Calculated properties

* Sc3Ni (space group Cmcm): rMS-RPBEl (remark: doubtful: it includes the strain energy of another functional's geometry) formation energy -0.24 eV per atom
* CoAgAl (space group P3m1): EAM (force field) bulk modulus 112 GPa
* C32H16O6 (space group P21/c): r2SCAN+D3(BJ) unit-cell parameter a 7.416 Å, c 20.84 Å, volumetric mass density 1.530 g/cc, ⟨dNN⟩ 1.180 Å, angle between the a and c axes of the conventional cell 102.5 °, minimum distance from C to its nearest neighbors 1.080 Å
* NiAg4Al5 (space group P3m1), -3% biaxial strain in the (0001) plane, other dimensions held: PET-OMat-S (machine-learned potential) strain energy Es 19.78 meV atom⁻¹, average in-plane normal stress (+ tensile, − compressive) -7.214 GPa
* TiWMoSe6 (space group P3m1): rVV10 C44 12.06 GPa, VRH Poisson's ratio 0.262
* Fe2Cr3O12 (space group P21/c): LDA+U (remark: not the ground state; doubtful: the cell isn't fully relaxed) calculated bandgap energy 1.30 eV
* Ag2VCl5Br (space group I4mm): vdW-DF2 net magnetization 0.14 μB/atom
* SrIr4P3 (space group P4/mmm): HSE06 (remark: doubtful: it includes the strain energy of another functional's geometry) formation energy -0.82 eV per atom
* YF3 (space group P63/mmc): mBEEF calculated bandgap energy 8.39 eV
* ZrS (space group P4/nmm), -3% biaxial strain in the (110) plane: vdW-DF3-opt2 average volume per atom 16.8 Å³ per atom; vs expt.: unstrained ZrS (P4/nmm): volume = 19.88 Å³/atom (diffraction)
* epsilon-Fe3N, spins 90° spiral: WC largest local magnetic moment (spin contribution) 1.692 μB, relative energy ΔE (FM start = 0) 85.55 meV per Fe atom; vs expt.: Fe3N (P6322): ordered moment = 2 μB (powder, for Fe, SQUID magnetometry)
* CaAgAs (space group P-6m2): RPA@r2SCAN (remark: doubtful: it includes the strain energy of another functional's geometry) formation energy -0.70 eV per atom